DFT results

Compound; Space group; Case; Method; Remark; Result
Mn₇Hg₂Al₁₀; P4/nmm; -; r2SCAN; -; net magnetic moment 0.00 μB per atom
Zn₄P₆ON₁₂; I-43m; (110) face; r2SCAN; may be polar; surface energy 2.20 J/m²
NbO₂Br; Ama2; -; r2SCAN; -; net magnetic moment 0.00 μB per atom
ordered Na₀.₅Li₀.₅O; P6₃/mmc; -; r2SCAN; -; volume 10.0 Å³ per atom
KLi₂Sb; P6₃/mmc; -; HSE06; -; calculated least direct gap 1.10 eV
LiPtAl2; Fm-3m; (111) surface, another cut; r2SCAN+rVV10; -; surface energy 1.47 J/m²
MgScAlO4; P2/m; -; a hybrid's calculation of manganese's light (HSE06 ΔSCF on r2SCAN+U's structure, scaled to measurement); -; energy of Mn⁴⁺'s ²E line 1.95 eV
SrPd₂Ge₂; I4/mmm; (101) face; r2SCAN+rVV10; -; surface energy 1.25 J/m²
ThPa₉; P4/nmm; -; r2SCAN; -; "density 15.24 g/cm³; energy above competing phases 40 meV/atom; cohesive energy 6.29 eV/atom; states at Fermi level 2.14 per eV per atom"
Zr₃Hg₂H₅; P4/nmm; -; r2SCAN+rVV10; -; "density 9.23 g/cm³; energy above competing phases 32 meV/atom; cohesive energy 3.60 eV/atom; states at Fermi level 0.29 per eV per atom"
Y₂BrF₅; P2₁/c; -; r2SCAN; -; density 4.82 g/cm³
Ac₂RuIn; Pmmn; -; r2SCAN; -; "density 8.92 g/cm³; cohesive energy 4.27 eV/atom; states at Fermi level 0.81 per eV per atom"